{"formula": "Pb₅HgSe₃Te₃", "sg": "P3m1, #156", "xc": "DFT-r2SCAN", "hole effective mass (harmonic mean over directions) [m_e]": 0.315}
{"formula": "Nb3P2", "sg": "P4/mbm", "case": "on the lattice of Nb3B2", "xc": "DFT (LDA)", "calculated bandgap [eV]": 0.0}
{"formula": "YFeGa", "sg": "P4/nmm, #129", "case": "+2% equibiaxial strain in (110)", "xc": "PET-OMAD-S (machine-learned potential)", "volume per atom [Å3/atom]": 19}
{"formula": "Hg3HfSe2Br6", "sg": "P21/c", "xc": "MS1", "remark": "doubtful: it includes the strain energy of another functional's geometry", "formation enthalpy [eV per atom]": -0.9}
{"formula": "YNiSb", "sg": "F-43m", "xc": "DFT-r2SCAN", "volume per atom [Å3/atom]": 21, "experiment": "volume 20.96 Å³/atom (diffraction)"}
{"formula": "BaPbTi₂O₆", "sg": "Amm2, #38", "case": "+2.4% strain along the [010] axis, no transverse cell relaxation", "xc": "DFT-r2SCAN", "E_strain [meV per atom]": 5.065, "uniaxial normal stress (compression negative) [GPa]": 5.623}
{"formula": "Ca₂Ir₄InGe₃", "sg": "P4̄m2, #115", "xc": "r2SCAN+D3(BJ)", "volume per atom [Å3/atom]": 18}
{"formula": "Ca₆TaSO₇", "sg": "F4̄3m, #216", "xc": "DFT-PBEsol", "lowest optical phonon frequency at Γ (imaginary shown as negative) [cm^-1]": 81.57}